Computed values

According to MACE-MPA-0 (machine-learned potential), TlSbHf2O6 (space group Amm2, orthorhombic) has an E_form of -2.63 eV per atom. At the DFT-PBEsol level, LiAg3Al4O8 (space group C2) shows a computed energy gap of 1.25 eV. According to DFT (r2SCAN), KNaNiF4 (space group Fmm2, orthorhombic) (-0.5% biaxial strain in the (001) plane) has a magnetic moment per atom of 0.00 Bohr magnetons per atom. At the DFT (r2SCAN) level, WVN2 (space group P4/mmm, tetragonal) (on the lattice of ZrVN2) shows a computed energy gap of 0.00 eV. According to HSE06@PBE, MgCdZn2Te4 (space group Cm, monoclinic) (+1.5% biaxial strain in the (001) plane) has a computed min. direct gap of 1.903 eV. At the PET-OMat-S (machine-learned potential) level, open-framework Si (Si24) (space group Cmcm, orthorhombic) (-0.75% biaxial strain in the (001) plane) shows a volume of 21.8 Å3/atom. As measured, unstrained Si (Fd-3m) has a volume of 20.02 Å³/atom (diffraction). At the MACE-MPA-0 (machine-learned potential) level, Li2NiZrO4 (space group C2/m, monoclinic) (-1.6% uniaxial strain along [010]) shows a volume of 10.2 Å3/atom. According to DFT-PBEsol, GeSi7 (space group P3m1, trigonal) has a computed min. direct gap of 0.791 eV. According to optB88-vdW, CuCl (space group P4/nmm, tetragonal) has a volume of 19.2 Å3/atom. Measurements on CuCl (P63mc) find a volume of 21.25 Å³/atom (diffraction). At the PET-OMAD-S (machine-learned potential) level, MgZn7O8 (space group C2/m, monoclinic) shows a volume of 9.7 Å3/atom. According to PET-OMAD-S (machine-learned potential), δ′-NbN (space group P63/mmc) (-1% biaxial strain in the (10-10) plane) (remark: without LO-TO splitting) has a highest-frequency Γ mode without LO–TO splitting of 669 1/cm. At the DFT-PBE level, osbornite (TiN) shows a volume of 9.6 Å3/atom. Experimentally, it has a volume of 9.49 Å³/atom (diffraction). According to DFT-PBE, CaZn3O4 (space group R3m, rhombohedral) (-3.6% uniaxial strain along [11-20]) has a hole effective mass (harmonic mean over directions) of 1.101 m_0. According to DFT (r2SCAN), MnGeS2 (space group C2/m) (-0.5% biaxial strain in the (001) plane) has a computed energy gap of 0.54 eV. According to DFT-PBEsol, BaCaAu2Si2 (space group Pmm2, orthorhombic) (-3% uniaxial strain along [001]) (remark: doubtful) has a strain energy per atom of 6.755 meV/atom. At the DFT (LDA) level, PtAl4 (space group Ccce, orthorhombic) shows a mass density of 5.898 g cm⁻³, an average nearest-neighbor distance of 2.511 Å, an a-axis length of 5.520 Å, a lattice parameter b of 11.43 Å, a lattice parameter c of 5.409 Å and an average of the 2 shortest interatomic distances from the Al site of 2.531 Å. According to WC, Sc3SnC (space group Pm-3m, cubic) has a DOS near E_F (about ±0.2 eV) of 0.506 states/eV per atom. At the DFT (r2SCAN) level, HfVO4 (space group Pmc2_1, orthorhombic) (-0.5% uniaxial strain along [001]) shows a magnetic moment per atom of 0.17 Bohr magnetons per atom. At the DFT-PBEsol level, Pd3Ni4 (space group R-3m, rhombohedral) (spins ferromagnetic) shows an a-axis length of 2.625 Å, a lattice parameter c of 43.62 Å, a mass density of 10.60 g cm⁻³ and an average nearest-neighbor distance of 2.489 Å. At the DFT (r2SCAN) level, PdCo2Ni (space group P4/mmm, tetragonal) (remark: doubtful) shows a magnetic moment per atom of 1.23 Bohr magnetons per atom. At the DFT-PBEsol level, TaNb4VN6 (space group P-6, hexagonal) (+2% uniaxial strain along [1-100]) shows a volume of 11.0 Å3/atom. According to rSCAN, PbSi7C8 (space group R3m) (remark: doubtful: it includes the strain energy of another functional's geometry) has an E_form of 0.01 eV per atom. At the LAK level, MgCNi3 (space group Pm-3m) (+1.6% uniaxial strain along [001], other dimensions held) shows a DOS near E_F (about ±0.2 eV) of 0.880 states/eV per atom. At the DFT (LDA) level, TaRe3S4Te4 (space group R3m, rhombohedral) shows a DOS near E_F (about ±0.4 eV) of 0.398 states/eV per atom. At the DFT-PBEsol level, Sn2Si3 (space group Cm, monoclinic) (+2% biaxial strain in the (001) plane) shows a volume of 25.8 Å3/atom. According to DFT-PBEsol, Co2PtGe (space group Fm-3m) has a volume of 12.5 Å3/atom. According to r2SCAN+D4, BiS2 (space group P6_3/mmc, hexagonal) has a volume of 24.2 Å3/atom. At the PBE+D3(BJ) level, W2SSe3 (space group P-3m1, trigonal) shows a volume of 19.2 Å3/atom. At the DFT-PBE level, GeSiO4 (space group P2_1, monoclinic) (+0.75% biaxial strain in the (001) plane) shows an a-axis length of 5.118 Å, a lattice parameter b of 5.154 Å, a lattice parameter c of 7.137 Å, a mass density of 2.906 g cm⁻³, an average nearest-neighbor distance of 1.673 Å and a minimum first-shell distance around Ge of 1.753 Å. According to DFT-PBE, TaWCo4 (space group F-43m) (spins alternating (001) planes) has a computed energy gap of 0.00 eV. At the PBE+D3(BJ) level, MoReS2Se2 (space group R3m, rhombohedral) shows a mass density of 7.700 g cm⁻³, an average nearest-neighbor distance of 2.438 Å, an a-axis length of 3.186 Å, a lattice parameter c of 37.11 Å and an average of the 6 shortest interatomic distances from the Mo site of 2.460 Å. At the CHGNet 0.3.0+D3(BJ) (machine-learned potential) level, rutile SnO2 (space group P4_2/mnm, tetragonal) (-1.5% uniaxial strain along [001]) (remark: without LO-TO splitting) shows a highest-frequency Γ mode without LO–TO splitting of 605 1/cm. Experiment gives unstrained SnO2 (rutile, P42/mnm) a highest zone-centre phonon of 777 cm⁻¹ (single crystal, B2g mode).